| Formula | Space group | Case | Method | Remark | Result | observed |
|---|---|---|---|---|---|---|
| Al2AsGa2P3 | Pm, no. 6 | under uniaxial strain of -1.6% in the [100] direction | r²SCAN+D4 | - | calculated min. direct gap 1.694 eV | - |
| TaNb4N5 | Amm2 | +1.5% biaxial strain in the (001) plane | r2SCAN meta-GGA | - | density of states within about 0.2 eV of the Fermi energy 0.057 states/eV per atom; E_strained − E_unstrained 11.06 meV per atom; avg. in-plane stress (+ = tension) 10.84 GPa | - |
| β-gallium monosulfide | P6_3/mmc, no. 194 | under uniaxial strain of +0.75% in the [1-100] direction | PBE+D3(BJ) | - | volume per atom 21.6 Å^3/atom | unstrained GaS (P63/mmc): volume 21.57 Å³/atom (diffraction) |
| ZrHf3O8 | P2/m | - | vdW-DF-cx | doubtful | CBM effective mass 0.92 m_e | - |
| C3GeSi4 | P-43m, no. 215 | - | DFT-LDA | - | calculated band gap E_g 0.00 eV | - |
| TiCoTe4 | P2/m | - | r²SCAN+rVV10 | doubtful: it includes the strain energy of another functional's geometry | ΔE_f -0.41 eV per atom | - |
| AlInSb2 | R3m, no. 160 | at 2 GPa | HSE06@PBE | - | calculated min. direct gap 1.077 eV | - |
| Cd3Mg3S5Se | P3m1, no. 156 | - | revPBE | doubtful: it includes the strain energy of another functional's geometry | ΔE_f -1.00 eV per atom | - |
| Mo3N4W | P-6m2, no. 187 | sheared by +3.6% between the [11-20] and [1-100] axes | DFT (PBEsol) | - | density of states within about 0.2 eV of the Fermi energy 0.362 states/eV per atom; E_strained − E_unstrained 8.760 meV per atom; shear stress component 7.888 GPa | - |
| S2YZr | R-3m, no. 166 | at 6 GPa | WC | - | density of states within about 0.2 eV of the Fermi energy 0.452 states/eV per atom; avg. Fermi velocity v_F 7.591 10⁵ m/s | - |
| C4DyLaNi2 | Amm2, no. 38 | +2.4% equibiaxial strain in (001) | SevenNet-l3i5 (machine-learned potential) | - | volume per atom 13.4 Å^3/atom | - |
| Co8Mo2NbTa | P3m1, no. 156 | under uniaxial strain of -1% in the [1-100] direction | DFT (PBEsol) | doubtful | total magnetic moment per atom 0.08 μ_B/atom | - |
| Co2O9S2 | Fdd2, no. 43 | - | r2SCAN meta-GGA | - | total magnetic moment per atom 0.00 μ_B/atom | - |
| Nb4C3 | R-3m | -1.5% uniaxial strain along [11-20] | DFT (PBEsol) | - | calculated band gap E_g 0.00 eV | - |
| B2 nickel monoaluminide | Pm-3m, no. 221 | - | DFT (PBE) | - | density of states within about 0.2 eV of the Fermi energy 0.423 states/eV per atom | - |
| GeO8Sn3 | C2/m, no. 12 | +1.5% equibiaxial strain in (010) | DFT (PBEsol) | - | longest center-to-vertex distance in the Sn coordination polyhedron 2.111 angstrom; strain perpendicular to the (010) plane -0.971 % | - |
| AsOsP | Pmn2_1, no. 31 | - | r2SCAN meta-GGA | - | CBM effective mass 0.77 m_e | - |
| S4Se3Zn7 | R3m, no. 160 | - | PW91 | doubtful: it includes the strain energy of another functional's geometry | ΔE_f -0.78 eV per atom | - |
| A15 Nb3Si | Pm-3n | - | TPSS | doubtful | density of states within about 0.2 eV of the Fermi energy 1.277 states/eV per atom | - |
| ZrNBr | - | sheet, +2% biaxial strain in its plane | HSE06 hybrid DFT | - | calculated min. direct gap 3.010 eV | - |
| BaMnSb2 | I4/mmm, no. 139 | +1.5% uniaxial deformation along [110], cell otherwise fixed | SevenNet-0 (machine-learned potential) | - | E_strained − E_unstrained 1.222 meV per atom; σ (uniaxial, tension positive) 0.816 GPa | - |
| Ga8P7Sb | Cm, no. 8 | under uniaxial strain of +3% in the [010] direction | DFT (PBE) | - | calculated min. direct gap 0.322 eV | - |
| Cs3RbClI3 | R-3m | - | MACE-MPA-0 (machine-learned potential) | - | frequency of the lowest Γ-point optical mode (negative values denote imaginary frequencies) -46.16 1/cm | - |
| AgAsO2 | C2, no. 5 | under uniaxial strain of +1% in the [001] direction | DFT (PBEsol) | without LO-TO splitting | highest Γ-point phonon frequency 736 1/cm | - |